{"formula": "PbSnTe₂", "sg": "#166", "xc": "PBEsol", "remark": "without LO-TO splitting", "top zone-centre optical mode [cm⁻¹]": 110, "experimental value": "Pb0.5Sn0.5Te (alloy, cubic rocksalt, Fm-3m): highest zone-centre phonon = 29.04 cm⁻¹ (5 K, inelastic neutron scattering)"}
{"formula": "B₄P₃N", "sg": "#215", "xc": "PBE+D3", "remark": "without LO-TO splitting", "top zone-centre optical mode [cm⁻¹]": 872}
{"formula": "NbHfSiGe", "sg": "Pmmm", "xc": "PET-MAD-S 1.6 (machine-learned potential)", "remark": "without LO-TO splitting", "top zone-centre optical mode [cm⁻¹]": 342}
{"formula": "LaLuTa₂O₈", "sg": "#3", "xc": "MACE-MPA-0 (machine-learned potential)", "remark": "without LO-TO splitting", "top zone-centre optical mode [cm⁻¹]": 772}
{"formula": "Hf₃CrN₄", "sg": "#221", "xc": "SevenNet-l3i5 (machine-learned potential)", "remark": "without LO-TO splitting", "top zone-centre optical mode [cm⁻¹]": 449}
{"formula": "zinc blende GaN", "sg": "#216", "case": "+3% (001) biaxial strain", "xc": "PBE", "remark": "without LO-TO splitting", "top zone-centre optical mode [cm⁻¹]": 494, "experimental value": "unstrained GaN (F-43m): highest zone-centre phonon = 552 cm⁻¹"}
{"formula": "K₂NaCl₃", "sg": "#164", "case": "under biaxial strain of +2.4% in the (0001) plane, other dimensions fixed", "xc": "PBE", "remark": "without LO-TO splitting", "top zone-centre optical mode [cm⁻¹]": 185}
{"formula": "B2 CoAl", "xc": "PBE", "remark": "without LO-TO splitting", "top zone-centre optical mode [cm⁻¹]": 327}
{"formula": "NbSiC₂", "sg": "#186", "xc": "PET-OMAD-S (machine-learned potential)", "remark": "without LO-TO splitting", "top zone-centre optical mode [cm⁻¹]": 717}
{"formula": "ordered Ge₀.₂₅Si₀.₇₅", "sg": "#156", "case": "using the SnSi₃ cell parameters", "xc": "PBE", "remark": "without LO-TO splitting", "top zone-centre optical mode [cm⁻¹]": 421, "experimental value": "Ge0.25Si0.75 (diamond-type random alloy, Fd-3m): highest zone-centre phonon = 502 cm⁻¹ (film, 300 K, Raman scattering)"}
{"formula": "TaWGe₂Si₂", "sg": "#12", "xc": "PET-MAD-S 1.6 (machine-learned potential)", "remark": "without LO-TO splitting", "top zone-centre optical mode [cm⁻¹]": 333}
{"formula": "TiWN", "sg": "P31m", "xc": "PET-MAD-S 1.6 (machine-learned potential)", "remark": "without LO-TO splitting", "top zone-centre optical mode [cm⁻¹]": 638}
{"formula": "PbGeSi", "sg": "#74", "xc": "PET-OMat-S (machine-learned potential)", "remark": "without LO-TO splitting", "top zone-centre optical mode [cm⁻¹]": 363}
{"formula": "SnPBr", "sg": "#156", "case": "under 2 GPa pressure", "xc": "rVV10", "remark": "without LO-TO splitting", "top zone-centre optical mode [cm⁻¹]": 300}
{"formula": "trigonal Te", "case": "+1.6% [1-100] uniaxial strain", "xc": "PBEsol", "remark": "without LO-TO splitting", "top zone-centre optical mode [cm⁻¹]": 127, "experimental value": "unstrained Te (hexagonal (trigonal) tellurium, P3121): highest zone-centre phonon = 141.1 cm⁻¹ (Raman)"}
{"formula": "LaFeSi", "sg": "#129", "case": "-4.5% [001] uniaxial strain", "xc": "SevenNet-0 (machine-learned potential)", "remark": "without LO-TO splitting", "top zone-centre optical mode [cm⁻¹]": 380}